Ga2Al2PAs3 [P-4m2], under biaxial strain of -0.5% in the (001) plane; GFN1-xTB (tight binding); mean atomic volume: 22.5 Å^3/atom
HgZnTe2 [P-4m2]; PBE+D3 (remark: doubtful: the gap is so narrow that the bands may be crossed or inverted); calculated E_g (direct): 0.069 eV
YScN2 [P3m1]; PW91; calculated E_gap: 0.00 eV
ceria (CeO2) [Fm-3m]; HSE06; calculated E_g (direct): 3.663 eV [measured: smallest direct gap 3.27 eV (cubic fluorite, powder, UV-vis absorption)]
TaNb5N6 [C2/m], under biaxial strain of +2% in the (001) plane; optB88-vdW; mean density of states in a window of roughly ±0.4 eV centred on E_F: 0.405 states/eV per atom
Fe2PdNi [P4/mmm], under biaxial strain of +3% in the (001) plane; revTPSS; mean density of states in a window of roughly ±0.2 eV centred on E_F: 0.668 states/eV per atom; average band velocity magnitude at E_F: 4.591 10⁵ m/s; DOS spin polarization near E_F: -56.07 %; maximum site-projected spin moment: 2.843 μ_B
SnSiSe4 [Fmm2]; PBE; calculated E_gap: 0.98 eV
Mn6FeCu [Pm-3]; PET-OMat-S (machine-learned potential); mean atomic volume: 11.2 Å^3/atom
ZrSnN2Cl2, freestanding sheet; PBEsol; electron affinity: 5.67 eV
cubic rubidium copper trifluoride; PBEsol; ρ: 5.134 g/cm³; average nearest-neighbor distance: 2.195 Å; unit-cell parameter a: 4.054 Å; average distance from the Cu site to its 6 nearest neighbors: 2.027 Å
titanium monosilicide [Cmmm]; PW91; mean density of states in a window of roughly ±0.2 eV centred on E_F: 0.595 states/eV per atom
orthorhombic silicon disulfide; PBEsol+D3; calculated E_g (direct): 2.694 eV
GaAl2BN4 [Cm]; PBE+D3(BJ) (remark: doubtful); m_h* (harmonic average over directions): 0.838 m₀
Cu3Au-type PdAu3; EAM (force field); softest optical mode frequency at q = 0 (negative if unstable): 84.92 1/cm
LiBiV4O12 [P-1]; PBE0; calculated E_g (direct): 3.407 eV
tetragonal PTO, at 10 GPa; PBEsol; mean atomic volume: 11.6 Å^3/atom [measured: PbTiO3 (P4mm) at ambient pressure: volume 12.67 Å³/atom (158 K, diffraction)]
InGaAlN3 [P21]; GW (G0W0 from PBE); calculated E_gap: 2.64 eV
CdZnSe2 [P3m1]; PBE0@PBE; calculated E_g (direct): 2.343 eV [measured: CdZnSe2 (alloy, F-43m): band gap 2.1 eV (experimental value quoted from Adachi's 2009 compilation)]
MnBi [P63/mmc], -1.5% biaxial strain in the (11-20) plane; AM05; mean density of states in a window of roughly ±0.2 eV centred on E_F: 0.538 states/eV per atom; average band velocity magnitude at E_F: 5.109 10⁵ m/s; DOS spin polarization near E_F: 0.02 %; maximum site-projected spin moment: 3.347 μ_B; E_strained − E_unstrained: 3.408 meV per atom; mean biaxial stress (tension positive): -1.713 GPa [measured: MnBi (P63/mmc): ordered moment 3.9 μB (for Mn, at 5 K, by neutron diffraction, on a single crystal)]
Ga2AlN3 [I-4m2]; r2SCAN; K_0: 201 GPa
Ti2CN [R-3m], ε_biax = +3% in the (0001) plane, all other strains zero; r2SCAN; mean density of states in a window of roughly ±0.2 eV centred on E_F: 0.337 states/eV per atom; average band velocity magnitude at E_F: 5.838 10⁵ m/s; E_strained − E_unstrained: 35.29 meV per atom; mean biaxial stress (tension positive): 18.27 GPa
Sn2Si3 [Imm2], under biaxial strain of +1% in the (100) plane; PBEsol; mean density of states in a window of roughly ±0.2 eV centred on E_F: 0.069 states/eV per atom; E_strained − E_unstrained: 2.223 meV per atom; mean biaxial stress (tension positive): 1.351 GPa
CoCu5 [P4/mmm]; RPBE; formation energy from the elements: 0.07 eV per atom
TiSiN2O [Cc]; PBEsol; mean atomic volume: 14.2 Å^3/atom
W3Re [Immm], uniaxial strain ∥ [010]: -1.6%; EAM (force field); E_strained − E_unstrained: 5.663 meV per atom; uniaxial stress σ (positive in tension): -7.789 GPa
titania [P3_221]; PBEsol; calculated E_gap: 3.39 eV [measured: TiO2 (phase not stated): band gap 3.2 eV (bulk)]
In2TeSe [P-6m2], +3% biaxial strain in the (0001) plane; PBEsol+D3; calculated E_gap: 0.00 eV
titanium orthosilicate [F-43m]; PBE; m_e*: 3.67 m₀
WMo5 [C2/m], ε_biax = +3% in the (100) plane, all other strains zero; r2SCAN; calculated E_gap: 0.00 eV
BaSrZrGeO6 [F-43m]; r2SCAN; mean atomic volume: 12.9 Å^3/atom
ScBiFe2O6 [R3]; LDA; unit-cell parameter a: 5.232 Å; unit-cell edge length c: 13.38 Å; ρ: 7.247 g/cm³; average nearest-neighbor distance: 1.966 Å; shortest Bi–X distance (X in the first shell): 2.302 Å; longest Bi–neighbour distance in the first coordination sphere: 2.407 Å
HfVSe4, freestanding sheet, keeping the HfVS4 lattice; PW91; mean density of states in a window of roughly ±0.2 eV centred on E_F: 0.472 states/eV per atom; DOS spin polarization near E_F: 48.20 %; maximum site-projected spin moment: 0.969 μ_B